Ti2HfSiC4 in #156 | PET-OMat-S (machine-learned potential) | volume 13.2 Å³/atom
HgCu2GeTe2SSe in #8, -2.4% uniaxial strain along [001] | DFT (r2SCAN) | volume 24.8 Å³/atom
intermetallic Mn2Co4In3Ga3 in #139 | DFT-PBEsol | volume 13.6 Å³/atom
chalcopyrite InAgTe2, at 1.5 GPa | hybrid DFT (HSE06) | volume 33.1 Å³/atom; vs experimental value: InAgTe2 (I-42d) at ambient pressure: volume = 33.02 Å³/atom (diffraction)
intermetallic SrAu in #166 | HISS+SOC | volume 36.6 Å³/atom; vs experimental value: SrAu (P21/m): volume = 29.10 Å³/atom (diffraction)
intermetallic HfMnCoRh in #216 | DFT (LDA) | volume 13.8 Å³/atom
B4N3P in #6 | DFT-PBEsol | volume 7.3 Å³/atom
Sc2ZrAl6 in P6/mmm | DFT (r2SCAN) | volume 18.1 Å³/atom